## tetragonal La$_{3}$Si$_{2}$ (P4/mbm)
optB86b-vdW results
enthalpy of formation: -0.7 eV per atom

## Ta4AlC3 (P63/mmc)
RPBE results
lattice constant a: 3.117 Å
unit-cell edge length c: 24.801 Å
experiment: a = 3.112, c = 24.111 Å (293 K, diffraction)

## 3R-LaCuO$_{2}$
DFT (PBEsol) results
remark: without LO-TO splitting
ω$_{max}$(Γ): 649 1/cm
experiment: highest zone-centre phonon 652 cm⁻¹ (3-layer polytype, powder, Raman)

## L12 Pd3Sn (Pm-3m)
DFT-LDA results
enthalpy of formation: -0.5 eV per atom

## calcite-type GaBO3 (R-3c)
rVV10 results
enthalpy of formation: -2.2 eV per atom

## orthorhombic GdNi (Cmcm)
DFT-LDA results
spin magnetic moment of Gd: 6.93 μB
spin magnetic moment of Ni: 0.02 μB
experiment: ordered moment 0.11 μB (orthorhombic CrB type, for Ni, 25 K, Ni L2)

## monoclinic RbAuI$_{3}$ (C2/m)
r2SCAN+D3 results
enthalpy of formation: -0.8 eV per atom

## orthorhombic PbFeO(BO$_{3}$) (Pnma)
DFT (r2SCAN) results
E$_{coh}$: 5.47 eV per atom

## zinc-blende CuI, r2SCAN+rVV10 optimized structure
B3LYP results
theoretical electronic band gap: 3.0 eV
experiment: band gap 3.1 eV (γ, direct)

## tetragonal La$_{4}$InSbS$_{9}$ (P4$_{1}$2$_{1}$2), r²SCAN-relaxed geometry
PBE0 results
theoretical electronic band gap: 3.9 eV
experiment: optical gap 2.07 eV

## Ca4GdO(BO3)3 (Cm)
DFT (r2SCAN) results
E$_{coh}$: 6.49 eV per atom

## spinel CuV$_{2}$S$_{4}$
rev-vdW-DF2 results
lattice constant a: 9.778 Å
experiment: a = 9.824 Å (spinel)

## orthorhombic K$_{2}$AgVS$_{4}$ (Fddd)
MS2 results
enthalpy of formation: -1.0 eV per atom

## FeB-type YPt
DFT (r2SCAN) results
enthalpy of formation: -1.4 eV per atom
experiment: formation enthalpy -208 kJ/mol (powder, direct synthesis calorimetry at 1473 K)

## 1T-TiS2 (P-3m1)
LAK results
cell volume per atom: 21 A^3/atom
experiment: volume 19.14 Å³/atom (diffraction)

## trigonal Pd$_{3}$P$_{2}$S$_{8}$ (P$\bar{3}$m1), r2SCAN+rVV10 optimized structure
G0W0 from PBE results
theoretical electronic band gap: 2.5 eV
experiment: band gap 2.2 eV